Calculations on ScF3 (space group P63/mmc) with HSE06 yield a calculated bandgap of 7.2 eV. Calculations on gahnite (Al2ZnO4) (+0.5% uniaxial strain along [110]) with WC yield a calculated bandgap of 3.9 eV. With DD-r2SCANH, we obtain for tetragonal CaRb2Br2I2 (space group No. 139) (on the lattice of Rb2CaCl2I2) a calculated bandgap of 6.6 eV. With PBEsol, we obtain for monoclinic Nb2As2P (space group No. 8) (on the lattice of Mo2As2P) a calculated bandgap of 0.0 eV. Calculations on orthorhombic strontium indium oxide SrIn2O4 (space group No. 40) with HSE06 yield a calculated bandgap of 2.9 eV. In experiments on SrIn2O4 (tunnel structure, Pnma), the band gap is 3.6 eV. Calculations on rhombohedral magnesium aluminum oxide Mg3Al2O6 (space group No. 160) with evGW@r2SCAN yield a calculated bandgap of 6.8 eV. Calculations on CaAl2S4 (space group I422) with GW (G₀W₀@r2SCAN) yield a calculated bandgap of 5.4 eV. Measurements on CaAl2S4 (Fddd) find a band gap of 4.63 eV (single crystal, 300 K, optical energy gap). Calculations on tetragonal copper zinc titanium sulfide Cu2ZnTiS4 (space group No. 82) with HSE06 yield a calculated bandgap of 1.8 eV.